Q: What does DFT-PBEsol give for FeCoPt2 (Fm-3m) (remark: not the ground state; without LO-TO splitting)?
A: The highest zone-center phonon is 209 cm⁻¹.

Q: What does DFT-PBE give for tetragonal WSi2 (I4/mmm, No. 139) (-3.6% equibiaxial strain in (001)) (remark: without LO-TO splitting)?
A: The highest zone-center phonon is 435 cm⁻¹.
Measurements on WSi2 (I4/mmm) find a highest zone-centre phonon of 450 cm⁻¹ (film, Raman scattering).

Task: estimate the r2SCAN+D3(BJ) result for GeC (P63/mmc, No. 194) (P = 2 GPa) (remark: without LO-TO splitting).
Answer: highest zone-center phonon 883 cm⁻¹

Q: What does EDIP (force field) give for 4H-SiC (-2.4% equibiaxial strain in (0001)) (remark: without LO-TO splitting)?
A: The highest zone-center phonon is 1124 cm⁻¹.
Measurements on unstrained SiC (3C (zinc blende), F-43m) find a highest zone-centre phonon of 797.5 cm⁻¹ (292 K, FTIR reflectance).

Task: estimate the optB88-vdW result for HfSSe (P-3m1, No. 164) (remark: without LO-TO splitting).
Answer: highest zone-center phonon 310 cm⁻¹

Q: What does MACE-MPA-0 (machine-learned potential) give for Al2SeS (Pmn21) (remark: doubtful: it relaxed to a cell whose proportions differ from the given one's by over 8%; without LO-TO splitting)?
A: The highest zone-center phonon is 386 cm⁻¹.

Task: estimate the PET-OMat-S (machine-learned potential) result for MgAgZn2 (Fm-3m) (remark: without LO-TO splitting).
Answer: highest zone-center phonon 226 cm⁻¹

Q: What does DFT-PBEsol give for Ga7AlP8 (P-4m2, No. 115) (fixed Ga7AlAs8 cell) (remark: without LO-TO splitting)?
A: The highest zone-center phonon is 407 cm⁻¹.

Task: estimate the DFT-PBE result for TiGeO4 (Cmmm, No. 65) (-0.8% equibiaxial strain in (001)) (remark: without LO-TO splitting).
Answer: highest zone-center phonon 786 cm⁻¹

Task: estimate the DFT-r2SCAN result for Au2Pb (Fd-3m, No. 227) (-2% equibiaxial strain in (001)) (remark: without LO-TO splitting).
Answer: highest zone-center phonon 180 cm⁻¹

Q: What does PET-OMat-S (machine-learned potential) give for Pd2Au3Cd2Si3 (P2/m, No. 10) (remark: without LO-TO splitting)?
A: The highest zone-center phonon is 360 cm⁻¹.

Q: What does rVV10 give for SnSO4 (Pnma) (at 6 GPa) (remark: without LO-TO splitting)?
A: The highest zone-center phonon is 1145 cm⁻¹.

Task: estimate the PET-MAD-S 1.6 (machine-learned potential) result for zinc-blende HgSe (F-43m) (remark: without LO-TO splitting).
Answer: highest zone-center phonon 111 cm⁻¹
When it is measured, the highest zone-centre phonon is 133 cm⁻¹ (90 K, Raman scattering).

Task: estimate the DFT-PBE result for an ultrathin sheet of TaAsBr (remark: without LO-TO splitting).
Answer: highest zone-center phonon 235 cm⁻¹

Q: What does SevenNet-l3i5 (machine-learned potential) give for Pb2ZrGeO6 (Amm2, No. 38) (remark: without LO-TO splitting)?
A: The highest zone-center phonon is 690 cm⁻¹.

Q: What does DFT-PBEsol give for Al4As3Sb (Cm) (+3% biaxial strain in the (010) plane) (remark: without LO-TO splitting)?
A: The highest zone-center phonon is 340 cm⁻¹.

Task: estimate the PW91 result for MgZnIn4O8 (F-43m, No. 216) (remark: without LO-TO splitting).
Answer: highest zone-center phonon 568 cm⁻¹

Q: What does SevenNet-l3i5 (machine-learned potential) give for IrAg (Cmmm, No. 65) (remark: without LO-TO splitting)?
A: The highest zone-center phonon is 170 cm⁻¹.

Task: estimate the DFT-PBE result for SnGeSi6 (P-42m, No. 111) (uniaxially strained by +2.25% along [110], zero transverse strain) (remark: without LO-TO splitting).
Answer: highest zone-center phonon 451 cm⁻¹

Task: estimate the SevenNet-0 (machine-learned potential) result for Sc5AlN6 (C2/m, No. 12) (remark: without LO-TO splitting).
Answer: highest zone-center phonon 609 cm⁻¹

Q: What does PET-OMAD-S (machine-learned potential) give for Pb2Ge2C (Cm, No. 8) (remark: without LO-TO splitting)?
A: The highest zone-center phonon is 599 cm⁻¹.

Task: estimate the DFT (LDA) result for tetragonal rutile SnO2 (+3% equibiaxial strain in (001)) (remark: without LO-TO splitting).
Answer: highest zone-center phonon 704 cm⁻¹
In experiments on unstrained SnO2 (rutile, P42/mnm), the highest zone-centre phonon is 779.5 cm⁻¹ (powder, 80 K, Raman spectroscopy).

Task: estimate the MACE-MPA-0 (machine-learned potential) result for VSi4C5 (Imm2, No. 44) (remark: without LO-TO splitting).
Answer: highest zone-center phonon 764 cm⁻¹

Task: estimate the DFT-PBEsol result for LaAl2 (Fd-3m, No. 227) (fixed ScAl2 cell) (remark: without LO-TO splitting).
Answer: highest zone-center phonon 464 cm⁻¹